Simulation summary

Mn2Co3NiGe2 (I-42d) by DFT (PBE) => largest atomic moment 3.16 μB, magnetisation 1.27 T, size of the spin polarisation at Fermi level 10 %, lead of parallel spins over the best other order 102 meV per magnetic atom
Ba2CoWO6 (Fm-3m) by r2SCAN+U => largest atomic moment 2.65 μB, magnetisation 0.00 T, lead of parallel spins over the best other order -7 meV per magnetic atom; vs experiment: ordered moment 2 μB (cubic double perovskite, rock-salt ordered, powder, for Co, 2 K, neutron diffraction), saturation moment per atom 0.21 μB (in a saturating field, 1.6 K, pulsed-field magnetization)
Na4CuNi3O8 (C2/m) by r2SCAN+U (remark: the magnetic order is undecided) => largest atomic moment 1.00 μB, magnetisation 0.00 T, lead of parallel spins over the best other order -3.7 meV per magnetic atom
NaFeOSe (Pna21) by r2SCAN meta-GGA => largest atomic moment 3.33 μB, magnetisation 0.00 T, lead of parallel spins over the best other order -441 meV per magnetic atom
Co2Cl5 (C2/m) by r2SCAN+U+rVV10 (remark: the magnetic order is undecided) => largest atomic moment 2.63 μB, magnetisation 0.00 T, lead of parallel spins over the best other order 0.0 meV per magnetic atom
Gd2MoO4N (P-1) by DFT (PBE) => largest atomic moment 6.80 μB, magnetisation 0.00 T, lead of parallel spins over the best other order -6 meV per magnetic atom
uranous oxide (UO2) (Cmce) by r2SCAN+U => largest atomic moment 1.69 μB, magnetisation 0.00 T, lead of parallel spins over the best other order -1 meV per magnetic atom; vs experiment: UO2 (fluorite, Fm-3m): ordered moment 1.8 μB (for U, 0 K)
TiFeCo4Ge2 (R-3m) by r2SCAN meta-GGA => largest atomic moment 3.09 μB, magnetisation 0.98 T, size of the spin polarisation at Fermi level 100 %, lead of parallel spins over the best other order 52 meV per magnetic atom
Ba2CrNpO6 (Fm-3m) by r2SCAN+U => largest atomic moment 2.45 μB, magnetisation 0.08 T, lead of parallel spins over the best other order -26 meV per magnetic atom
TlWCl6 (I-4m2) by r2SCAN meta-GGA => largest atomic moment 0.57 μB, magnetisation 0.00 T
NaLa2CoO6 (P21/c) by DFT (PBE) => largest atomic moment 1.23 μB, magnetisation 0.18 T, size of the spin polarisation at Fermi level 100 %, lead of parallel spins over the best other order 21.2 meV per magnetic atom
Na2FeGaO4 (R-3m) by r2SCAN+U (remark: the magnetic order is undecided) => largest atomic moment 4.02 μB, magnetisation 0.70 T, lead of parallel spins over the best other order 0.0 meV per magnetic atom
Fe9Co4Si3 (P-43m) by r2SCAN meta-GGA => largest atomic moment 2.91 μB, magnetisation 1.70 T, size of the spin polarisation at Fermi level 19 %, lead of parallel spins over the best other order 82 meV per magnetic atom
Li3NiSbO5 (P-1) by r2SCAN+U (remark: the magnetic order is undecided) => largest atomic moment 1.68 μB, magnetisation 0.00 T, lead of parallel spins over the best other order 0.0 meV per magnetic atom
Cs2CoI4 (Pnma) by r2SCAN meta-GGA => largest atomic moment 2.45 μB, magnetisation 0.00 T, lead of parallel spins over the best other order -4 meV per magnetic atom
chromium ferrite (Fe2CrO4) (Imma) by r2SCAN+U => largest atomic moment 3.72 μB, magnetisation 0.31 T, lead of parallel spins over the best other order -142 meV per magnetic atom; vs experiment: Fe2CrO4 (spinel, Fd-3m): saturation moment per atom 0.343 μB
Mg3Co4Ge4 (Immm) by r2SCAN meta-GGA => largest atomic moment 1.40 μB, magnetisation 0.00 T, size of the spin polarisation at Fermi level 0.0 %, lead of parallel spins over the best other order -37 meV per magnetic atom
Ca4MnO5 (I4/mmm) by r2SCAN+U => largest atomic moment 4.28 μB, magnetisation 0.00 T, lead of parallel spins over the best other order -22 meV per magnetic atom
Ta2CrCo3Sb3 (Imm2) by DFT (PBE) => largest atomic moment 3.31 μB, magnetisation 0.30 T, size of the spin polarisation at Fermi level 100 %, lead of parallel spins over the best other order 11 meV per magnetic atom
Mn2SiSe4 (Pnma) by r2SCAN meta-GGA => largest atomic moment 4.41 μB, magnetisation 0.00 T, lead of parallel spins over the best other order -56 meV per magnetic atom
UTaN2 (P63/mmc) by r2SCAN meta-GGA => largest atomic moment 1.76 μB, magnetisation 0.00 T, size of the spin polarisation at Fermi level 0.0 %, lead of parallel spins over the best other order -37 meV per magnetic atom
MnHfO3 (Cmcm) by r2SCAN+U => largest atomic moment 4.07 μB, magnetisation 0.00 T, lead of parallel spins over the best other order -51.7 meV per magnetic atom
Lu2Co17 (R-3m) by r2SCAN meta-GGA => largest atomic moment 1.96 μB, magnetisation 1.43 T, size of the spin polarisation at Fermi level 63 %, lead of parallel spins over the best other order 102 meV per magnetic atom; vs experiment: Lu2Co17 (P63/mmc): saturation magnetisation 1.27 T (298 K)
TiVMn (P4mm) by r2SCAN meta-GGA => largest atomic moment 2.87 μB, magnetisation 0.02 T, size of the spin polarisation at Fermi level 8 %